Calculated properties

According to HSE06, YUO4 [P4/mmm] (+1.6% biaxial strain in the (001) plane) has a largest spin moment on one atom of 0.998 μB.
At the GGA-PBEsol level, Li10SiP2Se12 [P42mc] (+1% uniaxial strain along [100]) (remark: doubtful) shows a hole mass (harmonic mean over directions) of 1.707 m_e.
At the GGA-PBEsol level, TaN [P6_3/mmc] (remark: doubtful) shows a mean Fermi velocity of 4.310 10⁵ m/s.
According to HSE06, CaCoSb2 [P4/nmm] (under an applied pressure of 6 GPa) has a magnetic moment of 0.44 μB per atom.
According to MACE-MPA-0 (machine-learned potential), MoIrCo [P2_1/m] has a shear modulus (Hill average) of 143.6 GPa, a Young's modulus (Hill average) of 367.5 GPa, a Poisson's ratio (Hill average) of 0.280, a longitudinal speed of sound in a polycrystal of 5.743 km/s, a transverse speed of sound in a polycrystal of 3.176 km/s and an elastic Debye temperature of 442.5 K.
At the HSE06 level, LaFeSnN [P4/nmm] (AFM, alternating (100) planes) shows a largest spin moment on one atom of 3.000 μB.
According to r²SCAN, CoSn [Pm-3m] has a volume of 15.4 Å³ per atom.
At the r2SCANh level, Cd3Mg3S2Te4 [P3m1] shows a calculated band gap of 1.41 eV.
According to HSE06+D3, AlAsSiS [P3m1] (under biaxial strain of +0.5% in the (0001) plane) has an electron effective mass of 0.56 electron masses.
At the B3LYP level, F [Cmce] (under an applied pressure of 6 GPa) shows a calculated smallest direct gap of 6.259 eV.
At the r²SCAN level, Hf4Ru3Co [Pmmm] (-1% biaxial strain in the (001) plane) shows a density of states within about 0.2 eV of the Fermi level of 0.355 states/eV per atom, a spin polarisation near the Fermi level of 42.96 % and a largest spin moment on one atom of 1.537 μB.
According to r²SCAN, La3Co2N6 [I4/mmm] has a density of 7.107 g/cm³, a mean distance to the nearest neighbour of 2.067 Å, a lattice constant a of 3.782 Å, a lattice constant c of 20.21 Å and a mean distance from the Co site to its 5 nearest neighbours of 1.911 Å.
At the PET-OMat-S (machine-learned potential) level, Nb4RuAlC2 [P-6m2] shows a lowest optical phonon at the zone centre (negative if imaginary) of 62.36 cm⁻¹.
At the EAM (force field) level, Zr4Ti4CuAg3 [I4mm] (remark: doubtful: it relaxed to a cell whose proportions differ from the given one's by over 8%) shows a volume of 18.8 Å³ per atom.
At the SevenNet-0 (machine-learned potential) level, HgZn2Cd2STe4 [P1] shows a volume of 31.4 Å³ per atom.
At the SCAN level, In3AlP2Sb2 [Amm2] (remark: doubtful: it includes the strain energy of another functional's geometry) shows a formation energy of -0.24 eV per atom.
At the vdW-DF-C09 level, Ru2MoAl7Co [Cm] (remark: doubtful: it includes the strain energy of another functional's geometry) shows a formation energy of -0.36 eV per atom.
According to LDA, TaTcIrAl [P-43m] has a calculated band gap of 0.00 eV.
At the r²SCAN level, Ru7Co [Fm-3m] (+1.6% biaxial strain in the (001) plane) shows a density of states within about 0.2 eV of the Fermi level of 1.055 states/eV per atom, an energy relative to the unstrained cell of 11.14 meV/atom and a mean in-plane stress, positive in tension of 8.171 GPa.
At the DD-r2SCANH level, CsRbP2O5 [P1] shows a calculated smallest direct gap of 8.092 eV.
At the LDA level, Zn5SeTe4 [Cm] (uniaxial strain ∥ [001]: +2%) shows a volume of 26.9 Å³ per atom.
At the PBEsol+D3 level, Ga2TeSe [P-6m2] shows a calculated band gap of 0.42 eV. As measured, GaTe0.5Se0.5 (alloy, monoclinic, C2/m) has a band gap of 1.8 eV (nanostructure, photoluminescence).
At the r²SCAN level, VIrRhCo [Pmmm] (at 8 GPa) shows a density of states within about 0.2 eV of the Fermi level of 0.511 states/eV per atom and a mean Fermi velocity of 4.589 10⁵ m/s.
At the BEEF-vdW level, KLuTe2 [R-3m] shows a hole mass (harmonic mean over directions) of 0.334 m_e, a shear modulus (Hill average) of 18.46 GPa, a Young's modulus (Hill average) of 45.61 GPa, an elastic constant C11 of 57.13 GPa and an elastic constant C12 of 14.66 GPa.
According to PET-OMat-S (machine-learned potential), HfTi5Si4 [P4/m] has a volume of 15.8 Å³ per atom.
At the HSE12s level, MnCo3 [P-6m2] (keeping the WCo3 lattice) shows a density of states within about 0.2 eV of the Fermi level of 0.299 states/eV per atom, a spin polarisation near the Fermi level of -30.59 % and a largest spin moment on one atom of 3.995 μB. Experimentally, unstrained Co0.75Mn0.25 (alloy, Fm-3m) has an ordered moment of 0.6 μB (for Co, average moment).
At the r²SCAN level, Ni2Cu2InSb [P-6m2] shows a volume of 14.3 Å³ per atom.
At the GGA-PBEsol level, YGe3 [Cmcm] (at 8 GPa) shows a volume of 18.4 Å³ per atom.
At the MACE-MPA-0 (machine-learned potential) level, InGa3AsSb3 [Amm2] shows a bulk modulus of 47 GPa.
According to PBE0, SnPtS4 [Pma2] has a calculated band gap of 3.09 eV.
At the PBEsol+SOC level, In2AlS4 [I-4] shows a calculated band gap of 0.00 eV.
According to SG4, TiTa5Ge3 [R3] (under biaxial strain of -0.8% in the (0001) plane) has a density of states within about 0.2 eV of the Fermi level of 0.473 states/eV per atom.